r²SCAN+rVV10 run on MgBrF in Pmmn finished: ρ = 3.53 g/cm^3, decomposition energy (negative if stable) = 128 meV/atom, cohesive energy = 4.06 eV atom⁻¹
DFT-PBE run on Y3BiTe3 in R3m finished: formation energy = -1.22 eV atom⁻¹
DFT-PBE run on CsHg₂Br₅ in P2₁/m finished: atomic volume = 40.3 Å^3/atom [measured: volume 35.19 Å³/atom (diffraction)]
r²SCAN+rVV10 run on BaH₂BO₃(OH) in P2₁ finished: calculated minimum direct band gap = 5.99 eV